At the DFT (PBE) level, cubic diamond (C) shows a polycrystalline shear modulus in the Voigt-Reuss-Hill approximation of 517.0 GPa, a Young's modulus (Voigt–Reuss–Hill average) of 1110 GPa, a stiffness matrix element C11 of 1051 GPa, a stiffness matrix element C12 of 126.2 GPa and a stiffness matrix element C44 of 557.2 GPa. Measurements on C (Fd-3m) find a shear modulus of 535 GPa (diamond, Voigt-Reuss-Hill average), a Young's modulus of 1200 GPa (diamond, 298 K), a C11 of 1080 GPa (diamond), a C12 of 125 GPa (cubic, single crystal) and a C44 of 577.4 GPa (cubic, 298 K).
At the MACE-MPA-0 (machine-learned potential) level, monoclinic In6P5As [Cm, no. 8] shows a polycrystalline shear modulus in the Voigt-Reuss-Hill approximation of 17.82 GPa and a Young's modulus (Voigt–Reuss–Hill average) of 48.08 GPa.
According to MACE-MPA-0 (machine-learned potential), ZnCdGaIn3O8 [R3m] has a polycrystalline shear modulus in the Voigt-Reuss-Hill approximation of 49.21 GPa, a Young's modulus (Voigt–Reuss–Hill average) of 131.4 GPa, a stiffness matrix element C11 of 210.2 GPa, a stiffness matrix element C12 of 102.7 GPa, a stiffness matrix element C13 of 88.49 GPa and a stiffness matrix element C33 of 213.1 GPa.
At the PET-OMat-S (machine-learned potential) level, cubic PbSe [Fm-3m, no. 225] (fixed PbS cell) shows a polycrystalline shear modulus in the Voigt-Reuss-Hill approximation of 24.02 GPa, a Young's modulus (Voigt–Reuss–Hill average) of 64.32 GPa, a stiffness matrix element C11 of 170.9 GPa, a stiffness matrix element C12 of 14.30 GPa, a stiffness matrix element C44 of 7.72 GPa and a Poisson's ratio νH in the Hill approximation of 0.339. In experiments on unstrained PbSe (Fm-3m), the shear modulus is 26.2 GPa (isotropic average of measured elastic constants), the C11 is 123.7 GPa (300 K) and the Poisson's ratio is 0.28. In experiments on unstrained PbSe (cubic, Fm-3m), the C44 is 16 GPa. In experiments on unstrained PbSe (rock salt, Fm-3m), the Young's modulus is 65.2 GPa (ultrasonic sound velocity) and the C12 is 19.3 GPa (298 K).